r2SCAN+rVV10 run on triclinic C10H15Br2N3Zn (P-1) finished: computed bandgap energy = 2.5 eV
r2SCAN+rVV10 run on CsPb2InCl8 (P-1) finished: computed bandgap energy = 3.6 eV
HSE06 run on orthorhombic CsLiLa2Se4 (Cmcm) finished: computed bandgap energy = 2.4 eV
HSE06 run on monoclinic YAuSnTe3 (P2_1/m) finished: computed bandgap energy = 0.9 eV
r2SCAN run on cubic Cr2Fe21B6 (Fm-3m) finished: computed bandgap energy = 0.0 eV
HSE06 run on KCuThS3 (Cmcm) finished: computed bandgap energy = 3.0 eV [experimental value: optical gap 2.95 eV (at an unstated temperature, by optical spectroscopy)]
r2SCAN run on orthorhombic Co3Ge2 (Cmcm) finished: computed bandgap energy = 0.0 eV
HSE06 run on tetragonal Mg2CdZnS4 (I-42m) finished: computed bandgap energy = 3.5 eV
r2SCAN+rVV10 run on trigonal KCdScCl6 (P-31c) finished: computed bandgap energy = 4.2 eV
r2SCAN run on YCo2Ga2 (I4/mmm) finished: computed bandgap energy = 0.0 eV
r2SCAN run on triclinic Sr2(HF2)(PF6)F2 (P-1) finished: computed bandgap energy = 7.5 eV
HSE06 run on monoclinic KScGeSe3 (P2_1/m) finished: computed bandgap energy = 1.5 eV